When L12 Ir3Ti (Pm-3m) is calculated with vdW-DF2, the bulk modulus K is 231 GPa. When the Mo-Al compound MoAl5 (P6_322) is calculated with EAM (force field), the atomic volume is 17.0 A^3/atom. In the lab, MoAl5 (P6322) shows a volume of 15.43 Å³/atom (diffraction).